PET-OMat-S (machine-learned potential) run on intermetallic WTa5Al2 (space group No. 115) finished: E_f = -0.14 eV per atom
PBEsol+DMFT run on lead chromium fluoride (PbCrF4) (space group No. 12) finished: calculated energy gap = 3.69 eV
TM run on L10 FePt (space group No. 123) finished: net spin moment = 1.64 μB/atom [measured: net moment 1.7 μB/atom]
vdW-DF2 run on Sc3ZnO (space group Cmcm) finished: D(E) averaged from about 0.2 eV below to about 0.2 eV above E_F = 0.646 states/eV per atom
optB88-vdW run on CS2 (space group No. 64) finished: calculated smallest valence-to-conduction band gap at the same k-point = 2.816 eV
HSE06+D3(BJ) run on As2SeS2O2 (space group No. 15) finished: calculated energy gap = 1.78 eV
DFT (LDA) run on MgK2SiTeSe3 (space group No. 8) finished: calculated energy gap = 2.27 eV
PBEsol0 run on CsNa2Cl3 (space group P-3m1) finished: calculated smallest valence-to-conduction band gap at the same k-point = 6.593 eV
DD-r2SCANH run on COSe (space group No. 160), +1.5% biaxial strain in the (10-10) plane finished: calculated smallest valence-to-conduction band gap at the same k-point = 7.672 eV
r2SCAN+D3(BJ) run on S (space group C2/m) (remark: doubtful) finished: average nearest-neighbor distance ⟨d_NN⟩ = 2.034 Å, lattice parameter c = 3.863 Å, average S-site bond length (first coordination sphere) = 2.034 Å
DFT-PBEsol run on Hg2SnS2Te (space group No. 156) finished: D(E) averaged from about 0.2 eV below to about 0.2 eV above E_F = 0.240 states/eV per atom
SevenNet-l3i5 (machine-learned potential) run on Al5NAs2Sb2 (space group No. 8), at 2 GPa finished: volume per atom = 22.7 Å³/atom